DFT results

Task: estimate the DFT (LDA) result for the (010) surface of polar orthorhombic hafnium oxide in Pca21 (slab thickness = 10.1 Å) (remark: doubtful: it includes the strain energy of another functional's geometry).
Answer: specific surface energy 2.1 J m⁻²

Q: What does PET-OMAD-S+D3(BJ) (machine-learned potential) give for BiSbSe3 in R3m?
A: The VRH shear modulus G is 24.38 GPa, the polycrystalline Young's modulus (Hill) is 62.80 GPa, the elastic stiffness c11 is 81.51 GPa, the elastic stiffness c12 is 27.39 GPa, the elastic stiffness c13 is 39.28 GPa and the elastic stiffness c33 is 69.60 GPa.

Task: estimate the DFT-PBEsol result for a neutral carbon-site vacancy (v_C) (next to 5 Ta and 1 V) in Ta2VC3 in I4/mmm (30-atom host supercell).
Answer: average outward breathing displacement of the defect's nearest neighbours 0.074 angstrom and largest atomic shift in the host crystal 0.138 angstrom

Task: estimate the PBE+D3(BJ) result for a neutral fluorine-site vacancy (VF) (site 3 of 4) in ordered Mg0.75Cd0.25F2 in P2/m (supercell size: 24 atoms, reference: pure elements) (remark: doubtful).
Answer: E_form 5.0 eV

Q: What does MACE-MPA-0 (machine-learned potential) give for the (010) surface of YScN2 in C2/m (6.7 Å film)?
A: The specific surface energy is 2.0 J m⁻².

Task: estimate the r²SCAN+D3(BJ) result for a neutral antimony self-interstitial (Sb_i) in Bi2Sb2STe5 in Cm (supercell size: 30 atoms, reference: pure elements) (remark: doubtful: it includes the strain energy of another functional's geometry).
Answer: E_form 2.1 eV

Task: estimate the DFT (LDA) result for FeNiSi4 in R-3m.
Answer: average DOS within approximately ±0.2 eV of the Fermi level 0.399 states/eV per atom, VRH shear modulus G 73.69 GPa, polycrystalline Young's modulus (Hill) 196.0 GPa, elastic stiffness c11 300.7 GPa, elastic stiffness c12 140.8 GPa and elastic stiffness c13 131.1 GPa

Q: What does DFT-PBEsol give for GeSb2Se2Te2 in R-3m?
A: The average DOS within approximately ±0.2 eV of the Fermi level is 0.112 states/eV per atom, the VRH shear modulus G is 33.16 GPa, the polycrystalline Young's modulus (Hill) is 83.32 GPa, the elastic stiffness c11 is 96.72 GPa, the elastic stiffness c12 is 21.82 GPa and the elastic stiffness c13 is 48.10 GPa.

In experiments on NbSe2 (P63/mmc), a = 3.45 Å (2H) and the density is 6.28 g/cm³.
Q: What does PBE+D3(BJ) give for niobium diselenide in P63/mmc?
A: The a is 3.420 angstrom, the lattice parameter c is 12.13 angstrom, the crystallographic density D_x is 6.778 g/cm3, the average nearest-neighbor distance is 2.590 angstrom and the average interlayer spacing is 6.067 angstrom.

Q: What does DFT-PBEsol give for the (001) surface of Ni3Sn4 in C2/m (slab thickness = 15.0 Å)?
A: The average nearest-neighbor distance is 2.548 angstrom, the z_max − z_min of the slab's atomic positions is 13.13 angstrom and the shortest interatomic distance is 2.461 angstrom.

Task: estimate the DFT-PBEsol result for the (100) surface of YNi2Si2 in I4/mmm (3.9 Å film).
Answer: average nearest-neighbor distance 2.334 angstrom, z_max − z_min of the slab's atomic positions 2.366 angstrom and shortest interatomic distance 2.248 angstrom

In the lab, HfSe2 (P-3m1) shows a band gap of 1.1 eV.
Task: estimate the HSE06@PBE result for 1T-hafnium diselenide in P-3m1.
Answer: calculated electronic band gap 1.0 eV

Q: What does DFT-PBE give for bismuth replacing silicon (BiSi) in β-silicon nitride in P63/m (1 in every 12 substituted)?
A: The a is 7.811 angstrom, the lattice parameter c is 2.993 angstrom, the average of the 4 shortest interatomic distances from the doping site is 2.128 angstrom and the ΔV_atom/V_atom is 6.188 %.

Task: estimate the WC result for a (0001)-oriented slab of Ag2In3 (thickness ≈ 12 Å, Sn substituted for the outermost In) (remark: doubtful).
Answer: average DOS within approximately ±0.2 eV of the Fermi level 0.304 states/eV per atom

Q: What does PW91 give for a neutral zinc-site vacancy (VZn) (site 4 of 6) in ordered Mg0.25Zn0.75O in P3m1 (supercell size: 48 atoms, reference: pure elements) (remark: doubtful: it includes the strain energy of another functional's geometry)?
A: The E_form is 5.9 eV.

Experiment gives In0.4Ga0.6As (alloy, F-43m) a band gap of 0.9 eV (polycrystal, direct, n-type, extrapolated to 0 K, optical absorption).
Q: What does DFT-PBEsol give for the (11-20) surface of ordered In0.4Ga0.6As in R3m (slab thickness = 6.2 Å)?
A: The calculated min. direct gap is 0.604 eV.

Task: estimate the r²SCAN+D3(BJ)-ATM result for Li3AlGa2S6 in C2.
Answer: V/N 19 Å^3/atom

Q: What does PET-OMat-S (machine-learned potential) give for a neutral silicon-site vacancy (VSi) in barium disilicide in P6/mmm (barium-rich, 36 atoms/cell)?
A: The E_form is -0.1 eV.

Q: What does DFT-PBE give for rock-salt ZrC in Fm-3m?
A: The average DOS within approximately ±0.4 eV of the Fermi level is 0.164 states/eV per atom, the direction-averaged Drude plasma frequency is 3.126 eV and the orientation-averaged ρλ product is 31.92 10⁻¹⁶ Ω m².

Experiment gives Co (Fm-3m) a C44 of 92 GPa (298 K), a Poisson's ratio of 0.337 (β (fcc), 298 K) and a Debye temperature of 410 K (cubic). Experiment gives Co (P63/mmc) a transverse speed of sound of 3.04 km/s. Experiment gives Co (cubic close-packed (fcc), nanocrystalline, Fm-3m) an ordered moment of 1.8 μB (film, 21.6 nm, for Co, 300 K, SQUID magnetometry). Experiment gives Co (hcp, P63/mmc) a longitudinal speed of sound of 5730 m/s (293 K).
Q: What does optB88-vdW give for beta-cobalt?
A: The elastic stiffness c44 is 140.1 GPa, the maximum local spin moment is 1.597 μB, the ν_H is 0.306, the polycrystalline longitudinal elastic wave velocity v_l is 6.172 km s⁻¹, the isotropic aggregate V_S is 3.263 km s⁻¹ and the Debye temperature from elastic constants is 490.7 K.

Q: What does PET-OMAD-S (machine-learned potential) give for a two-dimensional structure of ordered As2Te1.5Se1.5?
A: The mixing enthalpy ΔH_mix with respect to As2Se3 and As2Te3 in the same 2D structure is 5.732 meV atom⁻¹.

Q: What does DFT-PBEsol give for the (11-20) surface of RuCoNi in P3m1 (5.2 Å film) (remark: doubtful: it includes the strain energy of another functional's geometry)?
A: The specific surface energy is 2.8 J m⁻².

Q: What does DFT-PBE give for the (11-20) surface of InBAs2 in P3m1 (slab thickness = 3.8 Å)?
A: The EA is 4.1 eV.

Q: What does PET-MAD-S 1.6 (machine-learned potential) give for Ti6MoWC2N2 in C2?
A: The V/N is 13 Å^3/atom.